Simulation summary

As measured, IrSi (Pnma) has a work function of 5.08 eV (photoemission in UHV). optB88-vdW//rev-vdW-DF2 gives the (111) surface of IrSi (Pnma) (outer planes as cut: Si/Ir/Ir/Si at depths of 0.0/0.8/1.1/1.9 Å, axes: 5.6 × 3.3 × 6.3 Å) (remark: not checked against measurements; the surface reconstructs far from this termination) a work function φ of 5.1 eV.
In experiments on Al (fcc, Fm-3m), the work function is 4.08 eV. r2SCAN gives aluminum(211) (Fm-3m, #225) (15.5 Å thick slab, relaxed (1×1) surface, cleaved between atomic layers 0.81 Å apart) a work function φ of 4.2 eV.